GGA-PBE predicts that rhombohedral MgAl$_2$O$_4$ (R3m) (-1.5% (0001) biaxial strain, out-of-plane dimension fixed) (remark: without LO-TO splitting) has a highest zone-center phonon of 780 cm-1. When unstrained MgAl2O4 (cubic spinel, Fd-3m) is measured, the highest zone-centre phonon is 768 cm⁻¹ (single crystal, confocal Raman).